Simulation summary

CsHg$_4$As$_3$ (P4/mmm) was studied in PET-OMat-S (machine-learned potential), where its E$_{form}$ equals 0.0 eV per atom. Within GGA-PBE, PMnO3 (P4mm) (remark: not the ground state) is found to have a magnetization M of 0.0 μB/atom. CsLaBi$_2$O$_7$ (P4/mmm) was studied in r2SCAN+rVV10 (remark: doubtful), where its DOS near E$_F$ (about ±0.4 eV) equals 0.093 states/eV per atom. Within GGA-PBEsol, Al$_3$PAs$_2$ (Cmc2$_1$) is found to have a bulk modulus B$_0$ of 77 GPa. BaSnF4 (P4/nmm) (+3% uniaxial strain along [110]) was studied in PBE+D3(BJ), where its V/N equals 18 Å³/atom. KF (Fm-3m) was studied in PET-MAD-S 1.6 (machine-learned potential), where its V/N equals 19 Å³/atom. In the lab, it shows a volume of 19.11 Å³/atom (diffraction). Within MS2, CsTi$_2$P$_2$ (I4/mmm) (remark: doubtful: it includes the strain energy of another functional's geometry) is found to have an E$_{form}$ of -0.8 eV per atom. MoReSe$_2$Te$_2$ (P3m1) was studied in LDA (VWN), where its DOS near E$_F$ (about ±0.2 eV) equals 0.623 states/eV per atom. Within WC, Al$_2$Cu (P-3m1) ((0001) plane strained biaxially by +2%, remaining dimensions unchanged) is found to have a DOS near E$_F$ (about ±0.2 eV) of 0.238 states/eV per atom, an average v$_F$ of 10.16 10⁵ m/s and an average in-plane stress (σ$_{xx}$ + σ$_{yy}$)/2 (tensile > 0) of 4.002 GPa. CuMnNiF6 (P42nm) was studied in PBE+U, where its lattice parameter a equals 4.768 Å and its lattice constant c equals 9.689 Å. HfO2 (P42/nmc) (-1.2% biaxial strain in the (001) plane) was studied in GGA-PBEsol, where its average in-plane stress (σ$_{xx}$ + σ$_{yy}$)/2 (tensile > 0) equals -7.613 GPa. CoNi$_3$Si$_2$ (P2$_1$/m) (under biaxial strain of +3.6% in the (001) plane) was studied in PET-OMat-S (machine-learned potential), where its strain energy E$_s$ equals 24.96 meV atom⁻¹ and its average in-plane stress (σ$_{xx}$ + σ$_{yy}$)/2 (tensile > 0) equals 9.644 GPa. Within GGA-PBEsol, CdCl$_2$ (Pnnm) is found to have a V/N of 24 Å³/atom. In the lab, CdCl2 (R-3m) shows a volume of 24.94 Å³/atom (diffraction). Within GGA-PBE, Ti2Ag (P63/mmc) is found to have a V/N of 18 Å³/atom. Within GGA-PBEsol, InGaP$_2$ (P3m1) (ε = +3% along [11-20], all other strain components zero) is found to have a calculated E$_g$ (direct) of 0.455 eV. Measurements on unstrained Ga0.5In0.5P (alloy, F-43m) find a band gap of 1.9 eV (298 K, direct, random alloy (disordered Ga/In)). Within GGA-PBE, TiSi$_3$C$_3$Sn (P3m1) is found to have a V/N of 14 Å³/atom. TiTa$_2$NbC$_4$ (R3m) (under biaxial strain of +2% in the (0001) plane) was studied in GGA-PBEsol, where its lattice parameter a equals 3.184 Å, its lattice constant c equals 30.11 Å, its ρ$_{calc}$ equals 10.38 g/cm³, its mean nearest-neighbor separation equals 2.218 Å, its minimum distance from Nb to its nearest neighbors equals 2.227 Å and its longest Nb–X distance (X = first-shell neighbor) equals 2.247 Å. Al$_4$As$_3$Sb (Pmm2) (under biaxial strain of -1.6% in the (100) plane) was studied in GGA-PBE, where its calculated energy band gap equals 0.9 eV. Within SevenNet-l3i5 (machine-learned potential), trirutile Li$_2$TiF$_6$ (-0.5% axial strain in the [100] direction) is found to have a V/N of 11 Å³/atom. Measurements on unstrained Li2TiF6 (P42/mnm) find a volume of 10.64 Å³/atom (diffraction). zincblende CuBr (initial structure: I-4m2) was studied in GFN1-xTB (tight binding), where its V/N equals 25 Å³/atom. Experiment gives it a volume of 23.03 Å³/atom (diffraction). PbSnSSe (R3m) (under biaxial strain of -1.6% in the (0001) plane) was studied in GGA-PBEsol, where its V/N equals 26 Å³/atom. ZrTi7N4 (Cm) (+1% biaxial strain in the (001) plane) was studied in GGA-PBEsol, where its longest Zr–X distance (X = first-shell neighbor) equals 2.191 Å and its ε$_⊥$ (normal to the (001) plane) equals -0.986 %. TiCo2PdSi8 (P4/mmm) was studied in GGA-PBEsol, where its DOS near E$_F$ (about ±0.4 eV) equals 0.328 states/eV per atom. tetragonal SrCuO$_2$ was studied in AM05, where its V/N equals 13 Å³/atom.